Calculated properties

compound	symmetry	case	functional	remark	result	expt.
CoAu2In2	P3m1, trigonal	lithium-on-gold substitution (11-fold site), substitution level 1/12	DFT-PBEsol	doubtful	spin polarization near EF -42.75 %; total spin magnetic moment of the cell 6.058 μ_B	-
InPd4BiSb2	Imm2, orthorhombic	-	PET-MAD-S 1.6 (machine-learned potential)	-	ΔEf -0.42 eV/atom	-
CuAgAl2S3Te	P1	-	PET-MAD-S 1.6 (machine-learned potential)	-	ΔEf -0.79 eV/atom	-
Zr4NiGe	I422, tetragonal	neutral germanium vacancy, 24-atom simulation cell, with respect to the elemental phases	DFT-PBEsol	-	formation energy 3.55 eV	-
YScNb2O8	I-4	-	DFT-HSE06	-	calculated VBM–CBM gap 5.09 eV	-
24R-SiC	-	-	HSE12s	-	calculated maximum gap around the Fermi energy 2.641 eV; calculated HOMO-LUMO gap 2.641 eV	band gap = 2.73 eV (24-layer polytype, the lowest indirect exciton gap, at an unstated temperature)
YScPd4Cu2	Cmmm	-	RPA@r2SCAN	-	mixing energy relative to ScPd2Cu and YPd2Cu in the I4/mmm structure 6.255 meV atom⁻¹	-
Pd12Ag3Ge	P4/mmm, tetragonal	neutral palladium vacancy (site 1 of 5), 32-atom simulation cell, with respect to the elemental phases	DFT-r2SCAN	-	formation energy 1.17 eV	-
RbLiZnO2	I-4m2, tetragonal	sodium-on-lithium substitution, substitution level 1/5	SG4	doubtful: it includes the strain energy of another functional's geometry	substitution energy 1.67 eV	-
Sc3Pt3CuGe2(10-10) slab	P-62m, hexagonal	thickness t = 5.7 Å	r2SCAN+SOC	doubtful: it includes the strain energy of another functional's geometry	E_surf 1.85 J m-2	-
HfZr2Co9	R-3m, rhombohedral	-	DFT-PBEsol	-	electronic density of states near the Fermi level (within about 0.4 eV) 1.496 states/eV per atom	-
Al6As5Sb	P-4m2	Te substituting for As (site 3 of 3), 1 in 20	DFT-HSE06	doubtful: it includes the strain energy of another functional's geometry	substitution energy 1.39 eV	-